Compound	Space group	Case	experiment	Theory	Remark	Result
delafossite silver indium oxide	R-3m	+2% uniaxial strain along [11-20]	AgInO2 (R-3m): optical gap 2.1 eV (from a Tauc plot, at an unstated temperature, by diffuse reflectance, on a powder)	PBEsol	-	theoretical band gap Eg 0.25 eV
4H hexagonal silver	-	+2% biaxial strain in the (0001) plane	-	GFN1-xTB (tight binding)	without LO-TO splitting	highest-frequency Γ mode without LO–TO splitting 173 1/cm
triclinic CdSc2SeTe3	P1	-	-	PET-OMat-S (machine-learned potential)	-	lowest ω_opt(Γ) (< 0 if imaginary) 37.54 1/cm
orthorhombic ordered AlAs0.4Sb0.6	Imm2	-	-	PBEsol	-	hole eff. mass (directional harmonic avg.) 0.298 m0; Hill shear modulus 32.45 GPa; Young's modulus E in the Hill approximation 82.41 GPa; νH 0.270; empirically predicted hardness HV 4.900 GPa
orthorhombic Al3P2As	Imm2	-	-	WC	-	hole eff. mass (directional harmonic avg.) 0.341 m0
rhombohedral strontium zinc oxide (SrZnO2)	R-3m	at 12 GPa	SrZnO2 (Pnma): band gap 3.95 eV (nanostructure, optical absorption edge)	HSE06	-	theoretical band gap Eg 4.15 eV
delafossite copper gallium oxide	-	-0.5% biaxial strain in the (10-10) plane	unstrained CuGaO2 (R-3m): volume 11.32 Å³/atom (diffraction)	HSE06	-	average volume per atom 10.9 A^3/atom
alpha-tin monosulfide	-	-3.6% biaxial strain in the (010) plane	unstrained SnS (orthorhombic, Pnma): smallest direct gap 1.3 eV	WC	-	theoretical direct gap Eg,dir 0.833 eV
YO2	Amm2	-	YO2 (P21/c): volume 17.16 Å³/atom (diffraction)	r2SCAN	-	average volume per atom 12.7 A^3/atom
tetragonal La3RuZn2	P4/mmm	-1.6% biaxial strain in the (001) plane	-	r2SCAN	-	εzz (z normal to the (001) plane) 2.053 %
orthorhombic Mn4TlAl	Cmmm	-	-	HSE06	-	theoretical band gap Eg 0.00 eV
rhombohedral Hg6MgS2Se5	R3m	-	-	vdW-DF2	-	theoretical band gap Eg 0.00 eV
tetragonal ordered AlAs0.875Sb0.125	P-4m2	-	-	r2SCAN	-	density 3.784 g/cm³; mean nearest-neighbour distance 2.469 Å; lattice parameter a 8.124 Å; lattice parameter c 5.731 Å; average distance from the Al site to its 4 nearest neighbors 2.487 Å
tetragonal zirconium monotelluride (ZrTe)	P4/nmm	+1.2% biaxial strain in the (001) plane	unstrained ZrTe (P-6m2): volume 23.68 Å³/atom (diffraction)	HSE06+D3(BJ)	-	average volume per atom 23.0 A^3/atom
tetragonal LaCuAl3	I4mm	-	-	r2SCAN	-	density 4.803 g/cm³; mean nearest-neighbour distance 2.599 Å; lattice parameter a 4.291 Å; lattice parameter c 10.64 Å; average distance from the Cu site to its 5 nearest neighbors 2.463 Å
monoclinic ZrTiMo2Si4	Pm	-	-	PBEsol	-	density of states within about 0.2 eV of the Fermi energy 0.542 states/eV per atom; Hill shear modulus 96.22 GPa; Young's modulus E in the Hill approximation 245.8 GPa; νH 0.277; longitudinal wave velocity of the polycrystalline aggregate 7.104 km/s; polycrystalline transverse sound velocity 3.944 km/s